DFT results

| Crystal | Symmetry | Case | Theory | Remark | Result | lab value |
|---|---|---|---|---|---|---|
| MgCdZn₂O₄ | Ima2 | - | TPSS | doubtful: it includes the strain energy of another functional's geometry | E_form -1.59 eV/atom | - |
| Ag₃PO₄ | C2/c | (010) plane strained biaxially by +2% | DFT (PBE) | - | directionally averaged hole effective mass (harmonic mean) 1.617 m₀; strain energy 1.956 meV/atom; average in-plane stress (tensile positive) 1.184 GPa | - |
| SrTi₂HfO₆ | R32 | - | DFT (PBE) | - | density 6.371 g/cc; average nearest-neighbor distance 2.027 Å; lattice parameter along the a axis 5.592 Å; c-axis lattice parameter 13.22 Å; average Sr-site bond length (3 nearest neighbors) 2.405 Å | - |
| Na3AsS4 | P-421c | +2.4% biaxial strain in the (100) plane, other dimensions held | HSE06@PBE | - | calculated band gap Eg 2.61 eV | - |
| GeBiInSe₄ | I-4m2 | - | PET-OMAD-S (machine-learned potential) | without LO-TO splitting | highest-frequency Γ mode without LO–TO splitting 152 cm-1 | - |
| TaFePb₂Si₂ | C2/m | - | r2SCAN meta-GGA | - | average DOS within approximately ±0.2 eV of the Fermi level 0.465 states/eV per atom; spin polarization ratio near the Fermi energy -16.34 %; maximum site-projected spin moment 2.818 μ_B | - |
| LiCuAsCl | Pmmn | on the lattice of LiAgAsCl | PBE+D4 | - | average DOS within approximately ±0.2 eV of the Fermi level 0.256 states/eV per atom | - |
| MgCdSn2S4 | Amm2 | - | MACE-MPA-0 (machine-learned potential) | - | lowest optical-branch frequency at the BZ center (negative for an imaginary mode) 39.54 cm-1 | - |
| Zn3S2Se | P3m1 | +2.4% biaxial strain in the (11-20) plane | DFT (PBE) | - | directionally averaged hole effective mass (harmonic mean) 0.320 m₀; strain energy 9.022 meV/atom; average in-plane stress (tensile positive) 2.892 GPa | - |
| ordered W₀.₅Mo₀.₅N | P6₃/mmc | - | r2SCAN meta-GGA | - | average DOS within approximately ±0.2 eV of the Fermi level 0.327 states/eV per atom | - |
| Li₃Ag | Fm-3m | +2.4% equibiaxial strain in (001), other strain components zero | MACE-MPA-0 (machine-learned potential) | without LO-TO splitting | highest-frequency Γ mode without LO–TO splitting 321 cm-1 | - |
| 4H-ZnS | P63mc | +1.5% biaxial strain in the (0001) plane | HSE06@PBE | - | calculated band gap Eg 3.21 eV | unstrained ZnS (4H, P63mc): band gap = 3.85 eV |
| ZrTe2 | P-3m1 | - | PBE+D3(BJ) | - | lowest optical-branch frequency at the BZ center (negative for an imaginary mode) 101.5 cm-1 | - |
| GaAlO3 | R3c | +1% uniaxial strain along [1-100], other dimensions held | DFT (PBEsol) | - | calculated minimum vertical band gap 3.886 eV | GaAlO3 (alloy, R-3c): band gap = 6.45 eV (film, XPS energy-loss onset) |
| CrMoN2 | P-3m1 | +1.5% biaxial strain in the (0001) plane | r2SCAN+SOC | doubtful | average DOS within approximately ±0.2 eV of the Fermi level 0.680 states/eV per atom; average band velocity magnitude at EF 4.281 10⁵ m/s | - |
| InBN₂ | R3m | under 4 GPa pressure | DFT (PBE) | - | mean atomic volume 10.5 A^3/atom | - |